Computed values

Compound; Space group; Functional; Bulk modulus [GPa]; measured
EuTiO3; I4/mcm; DFT-PBE; 176; bulk modulus = 190.3 GPa (powder, 295 K, synchrotron diffraction in a diamond anvil cell)